DFT results

Within DFT (PBEsol), a sheet of InGaSe2 is found to have a calculated smallest direct gap of 1.463 eV.

Within DFT (PBEsol), L21 CrFe$_2$Al (remark: without LO-TO splitting) is found to have a highest zone-center phonon frequency of 394 cm-1.

Sr2LaRuO6 (space group R-3) (-1.5% biaxial strain in the (11-20) plane) was studied in vdW-DF (remark: doubtful), where its mean electron effective mass equals 0.81 m_e.

27R-SiC (space group R3m) (+4.5% uniaxial strain along [0001]) was studied in DFT (PBEsol), where its volume equals 10.7 Å³/atom. When unstrained SiC (27-layer polytype, R3m) is measured, the volume is 10.34 Å³/atom (diffraction).